In the lab, SnSe (alpha-SnSe, GeS type, orthorhombic Pnma) shows a bulk modulus of 31.1 GPa (synchrotron powder XRD in DAC). Within GGA-PBE, rock-salt SnSe in Fm-3m is found to have a bulk modulus of 48 GPa.

In the lab, La4 Rh3 (I-43d) shows a volume of 25.70 Å³/atom (diffraction). La4 Rh3 in I$\bar{4}$3d was studied in MACE-MPA-0 (machine-learned potential), where its volume equals 26.1 Å³/atom.

Within vdW-DF-cx, Si2 Ti1 V1 in Immm is found to have a density of states within about 0.2 eV of the Fermi level of 0.631 states/eV per atom and a mean Fermi velocity of 4.140 10⁵ m/s.

Within GGA-PBE, Cu3HgC in Pm-3m is found to have a volume of 12.9 Å³/atom.

In the lab, RhSb3 (Im-3) shows a volume of 24.59 Å³/atom (diffraction). rhodium triantimonide in Im$\bar{3}$ was studied in GGA-PBE, where its volume equals 25.7 Å³/atom.

In experiments on CdS (F-43m), the highest zone-centre phonon is 246 cm⁻¹ (film, 4.1 nm, 100 K, in situ resonant Raman). cadmium sulfide in P6$_3$mc was studied in CHGNet 0.3.0 (machine-learned potential) (remark: without LO-TO splitting), where its highest zone-center phonon frequency equals 238 cm-1.

Ge3 Si1 in Cm ((001)-plane biaxial strain: -1.5%) was studied in GGA-PBEsol, where its volume equals 21.7 Å³/atom.

A sheet of CdZnCl4 was studied in rSCAN, where its ionization energy equals 8.34 eV.

Within PET-MAD-S 1.6 (machine-learned potential), Mo1 Ta1 W2 in Pmmm is found to have a formation energy of -0.09 eV/atom.

In the lab, AlAs (F-43m) shows a formation enthalpy of -120 kJ/mol. Within GGA-PBEsol, aluminum arsenide in Cmcm is found to have a formation energy of -0.23 eV/atom.

Within PBE+D3(BJ), Sc1 Se2 Te2 V1 in P$\bar{6}$m2 ((0001)-plane biaxial strain: +2%) is found to have a strain normal to the (0001) plane of -0.820 %.

Mo1 Se4 W1 in Pmma ((100)-plane biaxial strain: +2%) was studied in PBE+D3(BJ), where its lattice constant a equals 12.64 Å, its lattice constant b equals 3.343 Å, its lattice constant c equals 5.791 Å, its density equals 8.084 g/cm³, its mean distance to the nearest neighbour equals 2.541 Å and its shortest distance from W to its first shell of neighbours equals 2.539 Å.

Hf1 N2 Zr1 in C2/m was studied in GGA-PBE, where its shortest distance from N to its first shell of neighbours equals 2.246 Å and its longest distance from N to its first shell of neighbours equals 2.327 Å.

As measured, unstrained Ag2 Ba1 S2 (P-3m1) has a volume of 23.97 Å³/atom (diffraction). Within MACE-MPA-0 (machine-learned potential), Ag2 Ba1 S2 in P$\bar{3}$m1 ((10$\bar{1}$0)-plane biaxial strain: -1.5%) is found to have a volume of 24.4 Å³/atom.

Within GGA-PBE, Al2 As3 Ga3 N2 in R3m is found to have a formation energy of -0.20 eV/atom.

Within mBJ+SOC, RbZn2AsS in I-4m2 is found to have a calculated band gap of 1.24 eV.

Within GGA-PBEsol, Ge7 Si3 in R3m is found to have a volume of 21.8 Å³/atom.

CaCu5-type LaNi5 in P6/mmm (at 8 GPa) was studied in r²SCAN (remark: doubtful), where its net magnetic moment equals 0.26 μB/atom.

When PbO (P4/nmm) is measured, the smallest direct gap is 2.84 eV (300 K, optical absorption). Within HSE, lead(II) oxide in P4/nmm is found to have a calculated smallest direct gap of 3.148 eV.

Within GGA-PBE, Ag2 B2 C1 Y1 in I4/mmm is found to have a volume of 13.8 Å³/atom.

Mg2 Se1 Te3 Zn2 in Pmm2 (shear strain of +1.8% between the [001] and [010] directions) was studied in GGA-PBE, where its energy relative to the unstrained cell equals 0.663 meV/atom and its shear stress equals 0.391 GPa.

C1 Hf1 N1 Zr1 in P2/m (uniaxial strain ∥ [001]: -1.5%) was studied in MS2, where its density of states within about 0.2 eV of the Fermi level equals 0.240 states/eV per atom.

Within PET-MAD-S 1.6 (machine-learned potential), As1 Ga4 N3 in P3m1 (uniaxial strain ∥ [1$\bar{1}$00]: -3%) is found to have a volume of 13.5 Å³/atom.

Within HSE06@PBE, WMoO6 in Pmn21 (-1% biaxial strain in the (010) plane) is found to have a calculated smallest direct gap of 3.626 eV.